Calculated properties

Cu2HgSbSe2S2 in Fmm2, no. 42, 1/1 superlattice; PET-MAD-S 1.6 (machine-learned potential); cell volume per atom 24 A^3/atom
Hf2GaC (hafnium gallium carbide) in R-3m, no. 166; PBEsol; cell volume per atom 16 A^3/atom
TiCoNiAl2 intermetallic in Pc, no. 7, 2/2 superlattice; r²SCAN; electronic density of states near the Fermi level (within about 0.4 eV) 0.757 states/eV per atom; spin polarization near EF -17.06 %; max. atomic spin moment ms 1.163 Bohr magnetons
Mo2FeCoIr4 in Pmmm, 1 + 1 superlattice; PBEsol; B0 342 GPa
beta-AlPt; PBEsol; enthalpy of formation -0.9 eV/atom [expt.: AlPt (P213): formation enthalpy = -199.9 kJ/mol (quoted from the de Boer and Pretorius compilations)]
AgCu2 in Cmcm; PBEsol; enthalpy of formation 0.1 eV/atom
Pd2AlCu intermetallic in Pmmm, no. 47, 3/3 superlattice; r²SCAN; enthalpy of formation -0.6 eV/atom
Os8AlGa intermetallic in P4/m, no. 83, 1/1 superlattice; r²SCAN; electronic density of states near the Fermi level (within about 0.4 eV) 0.917 states/eV per atom